Computed values

With r2SCAN meta-GGA, we obtain for a neutral missing Mg atom in Au₂Mg₄Ca (P4₂/mnm) (pure-element reservoirs, 28-atom supercell) an E_f of 1.3 eV.
Experimentally, InAg3 (Pm-3m) has a volume of 17.79 Å³/atom (diffraction). With r2SCAN meta-GGA, we obtain for alpha′-InAg₃ an atomic volume of 18 Å^3/atom.
With rMS-RPBEl, we obtain for Fe3Co2Pd (P4/mmm) a N(E) within ~0.2 eV of E_F of 0.578 states/eV per atom, a spin polarization near E_F of -55.35 % and a highest spin magnetic moment among all atomic sites of 3.006 μB.
Calculations on BiTiO₄ (Cmcm) with SevenNet-0 (machine-learned potential) yield an atomic volume of 14 Å^3/atom.
Calculations on TaWNi12Ga2 (I4/mmm) with DFT (PBEsol) yield a computed energy band gap of 0.0 eV.
Measurements on ZnAgPS4 (Pna21) find a volume of 20.59 Å³/atom (diffraction). With DFT (PBEsol), we obtain for ZnAgPS₄ (I4̄) an atomic volume of 21 Å^3/atom.
Calculations on the Sn₂In₅ (001) surface (C2/m) (t_film = 7.4 Å) with DFT (PBEsol) (remark: doubtful) yield a N(E) within ~0.2 eV of E_F of 0.556 states/eV per atom.
Calculations on Ba2V5O9 (P4/mmm) with r2SCAN meta-GGA yield a N(E) within ~0.4 eV of E_F of 0.361 states/eV per atom.
Calculations on a thin (110)-oriented layer of Sn₂In₃Au₃ (~10 Å thick ({110} of the parent tetragonal lattice), outermost In replaced by Sb) with DFT (PBEsol) yield a N(E) within ~0.2 eV of E_F of 0.394 states/eV per atom.
Calculations on the Co₂RhHf₃ (101) surface (P4/mmm) (t_film = 11.9 Å) with N12 yield a N(E) within ~0.2 eV of E_F of 0.955 states/eV per atom, a spin polarization near E_F of -7.62 % and a highest spin magnetic moment among all atomic sites of 1.007 μB.
Calculations on a neutral missing Mo atom in Mo₂TaCN₂ (P6̄m2) (pure-element reservoirs, 24-atom supercell) with rev-vdW-DF2 (remark: doubtful: it includes the strain energy of another functional's geometry) yield an E_f of 3.6 eV.
With DFT (PBEsol), we obtain for AgCoHf₄ (P4/mmm) a N(E) within ~0.2 eV of E_F of 0.608 states/eV per atom, a spin polarization near E_F of -11.56 %, a shear modulus (VRH average) of 60.31 GPa, a VRH Young's modulus of 157.3 GPa, a single-crystal elastic constant C11 of 228.3 GPa and a single-crystal elastic constant C12 of 80.44 GPa.
Experimentally, Ni0.5Pt0.5 (alloy, Fm-3m) has an ordered moment of 0.28 μB (for Ni, magnetic diffuse neutron scattering). With r2SCAN+rVV10, we obtain for L10 PtNi a N(E) within ~0.4 eV of E_F of 1.028 states/eV per atom, a spin polarization near E_F of -60.18 % and a highest spin magnetic moment among all atomic sites of 0.966 μB.
Calculations on Cu₄AgPt₂ (R3m) with HSE06 hybrid DFT yield a N(E) within ~0.2 eV of E_F of 0.259 states/eV per atom.
With MACE-MPA-0 (machine-learned potential), we obtain for S substituting for O (site 3 of 4) in TiSi3O8 (P3) (1 in 24) an energy of substitution of 3.5 eV.
Calculations on MnWTa₂ (Pmma) with DFT (PBEsol) (remark: without LO-TO splitting) yield a highest optical phonon frequency at Γ of 268 cm⁻¹.